DFT results

* Bi₂In₂Sb₂Te₉ (#8), two-dimensional crystal, 2-layer: HSE06+D3(BJ) calculated Eg^dir 0.536 eV
* Pt₂Te(101̄1) slab (#194), 12.6 Å slab: DFT-HSE06 calculated energy gap 0.00 eV
* Au₃Ge₂ (#2): DFT-PBEsol cell length a 5.297 Å, unit-cell edge length b 5.643 Å, c-axis lattice parameter 6.734 Å, mass per unit volume 13.27 g cm⁻³, mean nearest-neighbour (NN) spacing 2.593 Å, shortest interatomic distance 2.559 Å
* UCu₂Si₂ (#139): DFT (LDA) density of states within about 0.2 eV of the Fermi energy 1.470 states/eV per atom, degree of spin polarisation around EF 70.96 %, largest local magnetic moment (spin contribution) 1.824 μB; vs observed: ordered moment = 2 μB (for U, neutron powder diffraction)